Crystal & Space group & Method & Result & experiment \\
\hline
LaIrH2 & Cmcm & DFT-r2SCAN & highest Γ-point phonon frequency without LO–TO splitting 1771 1/cm; lowest optic-mode frequency ω_opt,min 78 1/cm; frequency of H vibrating in phase with its periodic images 1218 1/cm & - \\
NbOCl3·H2O & P1 & DFT-r2SCAN & highest Γ-point phonon frequency without LO–TO splitting 3616 1/cm; phonon frequency ω of the strongest Raman-active mode with 700 < ω < 1400 cm⁻¹ 722 1/cm; differential Raman cross-section per unit volume of the most intense peak between 700 and 1400 cm⁻¹ 1011.1 10⁻⁹ per cm and steradian; total Raman scattering efficiency in the 700–1400 cm⁻¹ range (excluding LO modes) 1590.8 10⁻⁹ per cm and steradian; Raman area ratio A_peak/A_total (strongest peak within 700–1400 cm⁻¹ over full spectrum) 35 % & - \\
PbBrF & Pnma, orthorhombic & r²SCAN+rVV10 & highest Γ-point phonon frequency without LO–TO splitting 285 1/cm; phonon frequency ω of the strongest Raman-active mode with 120 < ω < 400 cm⁻¹ 195 1/cm; differential Raman cross-section per unit volume of the most intense peak between 120 and 400 cm⁻¹ 82.9 10⁻⁹ per cm and steradian; total Raman scattering efficiency in the 120–400 cm⁻¹ range (excluding LO modes) 141.1 10⁻⁹ per cm and steradian; Raman area ratio A_peak/A_total (strongest peak within 120–400 cm⁻¹ over full spectrum) 5 % & - \\
KOCN & Pbcm, orthorhombic & DFT-r2SCAN & highest Γ-point phonon frequency without LO–TO splitting 2224 1/cm; phonon frequency ω of the strongest Raman-active mode with 700 < ω < 1400 cm⁻¹ 1271 1/cm; differential Raman cross-section per unit volume of the most intense peak between 700 and 1400 cm⁻¹ 40.6 10⁻⁹ per cm and steradian; total Raman scattering efficiency in the 700–1400 cm⁻¹ range (excluding LO modes) 48.7 10⁻⁹ per cm and steradian; Raman area ratio A_peak/A_total (strongest peak within 700–1400 cm⁻¹ over full spectrum) 11 % & - \\
Cs2TiF6 & P-3m1, trigonal & DFT-r2SCAN & highest Γ-point phonon frequency without LO–TO splitting 589 1/cm; phonon frequency ω of the strongest Raman-active mode with 120 < ω < 400 cm⁻¹ 279 1/cm; differential Raman cross-section per unit volume of the most intense peak between 120 and 400 cm⁻¹ 35.3 10⁻⁹ per cm and steradian; total Raman scattering efficiency in the 120–400 cm⁻¹ range (excluding LO modes) 46.1 10⁻⁹ per cm and steradian; Raman area ratio A_peak/A_total (strongest peak within 120–400 cm⁻¹ over full spectrum) 29 % & - \\
MoP2 & C2/m, monoclinic & DFT-r2SCAN & highest Γ-point phonon frequency without LO–TO splitting 467 1/cm; lowest optic-mode frequency ω_opt,min 188 1/cm; root-mean-square vibrational frequency 290 1/cm & - \\
GeS2 & Ibam, orthorhombic & r²SCAN+rVV10 & highest Γ-point phonon frequency without LO–TO splitting 455 1/cm; strongest Raman mode frequency 392 1/cm; scattering efficiency S of the strongest band at Raman shifts above 50 cm⁻¹ 2006.0 10⁻⁹ per cm and steradian; total Raman scattering efficiency above 50 cm⁻¹ (excluding LO modes) 3659.7 10⁻⁹ per cm and steradian; integrated intensity of the strongest Raman peak relative to the total above 50 cm⁻¹ (LO modes excluded) 55 % & - \\
CsGaSe2 & C2/c, monoclinic & DFT-r2SCAN & highest Γ-point phonon frequency without LO–TO splitting 288 1/cm; phonon frequency ω of the strongest Raman-active mode with 120 < ω < 400 cm⁻¹ 204 1/cm; differential Raman cross-section per unit volume of the most intense peak between 120 and 400 cm⁻¹ 618.0 10⁻⁹ per cm and steradian; total Raman scattering efficiency in the 120–400 cm⁻¹ range (excluding LO modes) 812.6 10⁻⁹ per cm and steradian; Raman area ratio A_peak/A_total (strongest peak within 120–400 cm⁻¹ over full spectrum) 45 % & - \\
Li3TaS4 & P-43m & r²SCAN+rVV10 & highest Γ-point phonon frequency without LO–TO splitting 466 1/cm; phonon frequency ω of the strongest Raman-active mode with 120 < ω < 400 cm⁻¹ 207 1/cm; differential Raman cross-section per unit volume of the most intense peak between 120 and 400 cm⁻¹ 305.7 10⁻⁹ per cm and steradian; total Raman scattering efficiency in the 120–400 cm⁻¹ range (excluding LO modes) 358.9 10⁻⁹ per cm and steradian; Raman area ratio A_peak/A_total (strongest peak within 120–400 cm⁻¹ over full spectrum) 53 % & - \\
Ta4N5 & I4/m, tetragonal & DFT-r2SCAN & highest Γ-point phonon frequency without LO–TO splitting 692 1/cm; lowest optic-mode frequency ω_opt,min 107 1/cm; root-mean-square vibrational frequency 423 1/cm & - \\
Li2OsP2 & P4/mbm & DFT-r2SCAN & highest Γ-point phonon frequency without LO–TO splitting 505 1/cm; lowest optic-mode frequency ω_opt,min 100 1/cm; root-mean-square vibrational frequency 314 1/cm & - \\
BaCO3 & Pmmn & DFT-r2SCAN & highest Γ-point phonon frequency without LO–TO splitting 1450 1/cm; phonon frequency ω of the strongest Raman-active mode with 120 < ω < 400 cm⁻¹ 152 1/cm; differential Raman cross-section per unit volume of the most intense peak between 120 and 400 cm⁻¹ 111.1 10⁻⁹ per cm and steradian; total Raman scattering efficiency in the 120–400 cm⁻¹ range (excluding LO modes) 133.0 10⁻⁹ per cm and steradian; Raman area ratio A_peak/A_total (strongest peak within 120–400 cm⁻¹ over full spectrum) 53 % & BaCO3 (Pnma): highest zone-centre phonon 1520 cm⁻¹ (unpolarised Raman) \\
K3Li2Th3P4 & P-3m1, trigonal & r²SCAN+rVV10 & highest Γ-point phonon frequency without LO–TO splitting 440 1/cm; lowest optic-mode frequency ω_opt,min 16 1/cm; frequency of K vibrating in phase with its periodic images 66 1/cm & - \\
LiHf6Be22 & Fm-3m & DFT-r2SCAN & highest Γ-point phonon frequency without LO–TO splitting 650 1/cm; lowest optic-mode frequency ω_opt,min 70 1/cm; root-mean-square vibrational frequency 447 1/cm & - \\
orthorhombic CaCl2 & Pnnm, orthorhombic & r²SCAN+rVV10 & highest Γ-point phonon frequency without LO–TO splitting 254 1/cm; strongest Raman mode frequency 213 1/cm; scattering efficiency S of the strongest band at Raman shifts above 50 cm⁻¹ 13.1 10⁻⁹ per cm and steradian; total Raman scattering efficiency above 50 cm⁻¹ (excluding LO modes) 48.2 10⁻⁹ per cm and steradian; integrated intensity of the strongest Raman peak relative to the total above 50 cm⁻¹ (LO modes excluded) 27 % & - \\
CsSCN & Pnma & DFT-r2SCAN & highest Γ-point phonon frequency without LO–TO splitting 2093 1/cm; phonon frequency ω of the strongest Raman-active mode with 120 < ω < 400 cm⁻¹ 143 1/cm; differential Raman cross-section per unit volume of the most intense peak between 120 and 400 cm⁻¹ 215.7 10⁻⁹ per cm and steradian; total Raman scattering efficiency in the 120–400 cm⁻¹ range (excluding LO modes) 320.0 10⁻⁹ per cm and steradian; Raman area ratio A_peak/A_total (strongest peak within 120–400 cm⁻¹ over full spectrum) 30 % & - \\
ordered In0.5Al0.5WO4 & P-3m1, trigonal & DFT-r2SCAN & highest Γ-point phonon frequency without LO–TO splitting 1043 1/cm; phonon frequency ω of the strongest Raman-active mode with 120 < ω < 400 cm⁻¹ 378 1/cm; differential Raman cross-section per unit volume of the most intense peak between 120 and 400 cm⁻¹ 174.6 10⁻⁹ per cm and steradian; total Raman scattering efficiency in the 120–400 cm⁻¹ range (excluding LO modes) 358.3 10⁻⁹ per cm and steradian; Raman area ratio A_peak/A_total (strongest peak within 120–400 cm⁻¹ over full spectrum) 29 % & - \\
CaY5As4 & P-3m1, trigonal & DFT-r2SCAN & highest Γ-point phonon frequency without LO–TO splitting 215 1/cm; lowest optic-mode frequency ω_opt,min 45 1/cm; frequency of Ca vibrating in phase with its periodic images 86 1/cm & - \\
KSb(PO4)2 & R-3, rhombohedral & DFT-r2SCAN & highest Γ-point phonon frequency without LO–TO splitting 1287 1/cm; phonon frequency ω of the strongest Raman-active mode with 120 < ω < 400 cm⁻¹ 393 1/cm; differential Raman cross-section per unit volume of the most intense peak between 120 and 400 cm⁻¹ 257.7 10⁻⁹ per cm and steradian; total Raman scattering efficiency in the 120–400 cm⁻¹ range (excluding LO modes) 337.4 10⁻⁹ per cm and steradian; Raman area ratio A_peak/A_total (strongest peak within 120–400 cm⁻¹ over full spectrum) 56 % & - \\
ScInBr6 & R3 & r²SCAN+rVV10 & highest Γ-point phonon frequency without LO–TO splitting 264 1/cm; phonon frequency ω of the strongest Raman-active mode with 120 < ω < 400 cm⁻¹ 165 1/cm; differential Raman cross-section per unit volume of the most intense peak between 120 and 400 cm⁻¹ 638.6 10⁻⁹ per cm and steradian; total Raman scattering efficiency in the 120–400 cm⁻¹ range (excluding LO modes) 853.3 10⁻⁹ per cm and steradian; Raman area ratio A_peak/A_total (strongest peak within 120–400 cm⁻¹ over full spectrum) 54 % & - \\
dolomite-type BaTi(BO3)2 & - & DFT-r2SCAN & highest Γ-point phonon frequency without LO–TO splitting 1233 1/cm; phonon frequency ω of the strongest Raman-active mode with 120 < ω < 400 cm⁻¹ 377 1/cm; differential Raman cross-section per unit volume of the most intense peak between 120 and 400 cm⁻¹ 199.8 10⁻⁹ per cm and steradian; total Raman scattering efficiency in the 120–400 cm⁻¹ range (excluding LO modes) 390.7 10⁻⁹ per cm and steradian; Raman area ratio A_peak/A_total (strongest peak within 120–400 cm⁻¹ over full spectrum) 27 % & - \\
BaP2TeO8 & C2/m, monoclinic & DFT-r2SCAN & highest Γ-point phonon frequency without LO–TO splitting 1171 1/cm & - \\
hexagonal antiperovskite Ba3BiN & - & r²SCAN+rVV10 & highest Γ-point phonon frequency without LO–TO splitting 447 1/cm; wavenumber of the most intense infrared absorption band 329 1/cm; strongest IR peak intensity normalized to the sum of all IR intensities 51 %; integrated molar absorption coefficient of the strongest IR line 2616 km/mol per formula unit; volume-normalised total infrared band strength 30.34 km/mol per Å³ & - \\
NaIrP2O7 & P-31c, trigonal & DFT-r2SCAN & highest Γ-point phonon frequency without LO–TO splitting 1167 1/cm & - \\